Computed values

According to HSE06, CdGeP2 chalcopyrite (+1% isotropic strain within the (001) plane) has a calculated minimum vertical band gap of 1.581 eV, an elastic strain energy of 1.405 meV atom⁻¹ and a mean biaxial stress (tension positive) of 0.990 GPa. Experiment gives unstrained CdGeP2 (chalcopyrite, I-42d) a band gap of 1.8 eV (298 K).

At the PET-MAD-S 1.6 (machine-learned potential) level, Ba2CaSnSe4 (space group P2/m, no. 10) shows a mean atomic volume of 31 Å^3/atom.

At the r2SCAN level, Ga3AlP2As2 (space group R3m, no. 160) shows a cell length a of 3.934 angstrom, a c lattice constant of 38.54 angstrom, a ρ of 4.319 g/cc, a mean distance to the closest neighbouring atom of 2.392 angstrom, a shortest Al–neighbor distance in the first coordination shell of 2.370 angstrom and a distance from Al to its farthest first-shell neighbor of 2.425 angstrom.

At the r2SCAN level, Y2Se3 (space group C2/m, no. 12) (+1.5% isotropic strain within the (001) plane) (remark: without LO-TO splitting) shows a highest optical phonon frequency at Γ of 220 cm⁻¹.

At the mBEEF level, Zr6AlC (space group R-3, no. 148) (same cell size and shape as Zr6AlO) shows a mean density of states in a window of roughly ±0.2 eV centred on EF of 0.951 states/eV per atom.

At the LDA level, Sc2Rh3In2 (space group R-3m) shows a calculated E_gap of 0.0 eV.

At the PET-OMat-S (machine-learned potential) level, α-SnS (space group Pnma, no. 62) (+1.2% isotropic strain within the (010) plane) shows a mean atomic volume of 26 Å^3/atom. Experimentally, unstrained SnS (Pnma) has a volume of 24.31 Å³/atom (diffraction).

At the r2SCAN level, SbNO (space group Cc, no. 9) shows a calculated minimum vertical band gap of 2.120 eV.

According to BEEF-vdW, Ni2AuGa (space group Fm-3m, no. 225) (remark: without LO-TO splitting) has a highest optical phonon frequency at Γ of 198 cm⁻¹.

At the PBEsol level, BaSrCo3O5 (space group Amm2, no. 38) shows a minimum optical phonon frequency ω_min at the Γ point (imaginary modes negative) of 59.14 cm⁻¹.

At the r2SCAN level, SrY2F8 (space group C2/m, no. 12) (uniaxial strain ∥ [001]: -1.5%, transverse dimensions constant) shows an elastic strain energy of 1.559 meV atom⁻¹ and a σ_uniaxial (tensile > 0) of -2.572 GPa.

At the PBEsol level, MoNb (space group Fd-3m, no. 227) (same cell size and shape as TaNb) shows a mean density of states in a window of roughly ±0.2 eV centred on EF of 0.756 states/eV per atom.

At the AM05 level, SrO2 (space group Cmcm) (-1% biaxial strain in the (001) plane) shows a calculated minimum vertical band gap of 3.023 eV.

According to r2SCAN, Sr4PbS5 (space group I4/mmm, no. 139) (same cell size and shape as Sr4CaS5) has a mean distance to the closest neighbouring atom of 2.980 angstrom and an average Pb-site bond length (6 nearest neighbors) of 2.991 angstrom.

According to AM05, TaNi2Si2 (space group I4/mmm, no. 139) (same cell size and shape as HfNi2Si2) has a calculated E_gap of 0.0 eV.

At the PBEsol level, Pt2Ni3 (space group R-3m, no. 166) shows a mean atomic volume of 13 Å^3/atom.